Simulation summary

At the r2SCAN-L level, VPt₃ intermetallic (Pm3̄m, No. 221) (ε_biax = +1% in the (001) plane) shows a net magnetization of 0.32 Bohr magnetons per atom. As measured, unstrained VPt3 (Pm-3m) has a saturation moment per atom of 0.025 μB (4.2 K, high-field magnetization to 150 kOe). According to HSE06, Cr3AgO8 (C2/m) has a net magnetization of 0.25 Bohr magnetons per atom. At the LDA level, MnFe₂Ni₈ intermetallic (C2/m, No. 12) (under uniaxial strain of +3.6% in the [100] direction) shows a net magnetization of 1.16 Bohr magnetons per atom. According to WC, Fe₁₄AlGa intermetallic (Cmmm, No. 65) has a net magnetization of 1.76 Bohr magnetons per atom. At the r2SCAN level, AgFe₂SbTe₄ (Aem2, No. 39) (ε_biax = +1.2% in the (001) plane) (remark: doubtful: it relaxed to a cell whose proportions differ from the given one's by over 8%) shows a net magnetization of 0.01 Bohr magnetons per atom. According to PBEsol, Gd₂Ni₂In intermetallic (P4/mbm, No. 127) has a net magnetization of 2.83 Bohr magnetons per atom. According to PBEsol, Mn2FePd6 (Fmmm) (+4.5% shear strain between [100] and [010]) (remark: not the ground state) has a net magnetization of 1.38 Bohr magnetons per atom. At the r2SCAN level, CoNi4Fe3 (Cmm2) shows a net magnetization of 1.60 Bohr magnetons per atom.